First-principles data

## tantalum tetratelluride (space group P4/mcc, No. 124), uniaxial [001] strain of +1.6%
PBEsol results
atomic volume: 29.1 Å^3/atom
experiment: unstrained TaTe4 (P4cc): volume 28.89 Å³/atom (diffraction)

## ordered GaAs₀.₅Sb₀.₅ (space group Cm, No. 8), uniaxial [100] strain of -3%
r2SCAN results
atomic volume: 25.2 Å^3/atom

## YHfSb (space group P4/nmm, No. 129)
HSE06 results
atomic volume: 25.0 Å^3/atom

## LaLiSTe (space group R-3m, No. 166)
r2SCAN results
atomic volume: 27.9 Å^3/atom

## Cd₂ZnSeS₂ (space group Cmc2₁, No. 36)
PET-MAD-S 1.6 (machine-learned potential) results
atomic volume: 24.3 Å^3/atom

## half-Heusler LuNiBi (space group F-43m, No. 216)
PBEsol results
atomic volume: 20.9 Å^3/atom

## Cu2HgSnS4 (space group I-42m), +2% uniaxial strain along [110]
HISS results
atomic volume: 21.5 Å^3/atom

## Sc₃SiTeSe (space group Imm2, No. 44)
HISS results
atomic volume: 22.0 Å^3/atom